First-principles data

Crystal	Space group	System	Functional	Remark	Result	observed
cubic Ag2O	Pn-3m	-	DFT-r2SCAN	-	volume 17.9 Å³/atom	volume = 17.50 Å³/atom (diffraction)
La3Ag	P63/mmc	at 1 GPa	PET-MAD-S 1.6 (machine-learned potential)	doubtful: it relaxed to a cell whose proportions differ from the given one's by over 8%	volume 28.9 Å³/atom	-
GeSn2N4	P21/m	-	PET-OMat-S (machine-learned potential)	-	volume 15.6 Å³/atom	-
Ba2BiNbO6	I4/m	-	DFT-PBEsol	-	calculated smallest direct gap 2.188 eV	Ba2BiNbO6 (double perovskite, R-3): smallest direct gap = 3.24 eV (film, UV-vis transmission and reflection)
Ru2CoNiAl4	R-3m	-	revTPSS	-	energy of formation -0.68 eV/atom	-
CsCdClI2	Pmmm	(010) in-plane biaxial strain of +0.5%	HSE06@PBE	-	calculated band gap 2.53 eV	-
BaSrCd4Sb4	P2/m	-	PET-OMat-S (machine-learned potential)	-	energy of formation -0.52 eV/atom	-
NbW2MoSe8	Pmm2	+1% uniaxial strain along [001]	DFT (LDA)	doubtful: the average over energy may be far from the value at the Fermi level itself, and can even change the other way	density of states within about 0.4 eV of the Fermi level 0.269 states/eV per atom	-
β-tetrabromosilane	-	ε_[001] = -1.5%, uniaxial	r²SCAN+D3(BJ)	doubtful	hole mass (harmonic mean over directions) 2.809 m_e	-
Cs3AgO	P63/mmc	(10-10) plane strained biaxially by -3%, remaining dimensions unchanged	MACE-MPA-0+D3(BJ) (machine-learned potential)	-	energy relative to the unstrained cell 6.745 meV/atom; mean in-plane stress, positive in tension -0.969 GPa	-
cubic SnTiO3	Pm-3m	-	DFT-HSE06	-	calculated smallest direct gap 2.054 eV	-
MgCu2O4	R3m	-	DFT-PBE	-	energy of formation -1.04 eV/atom	-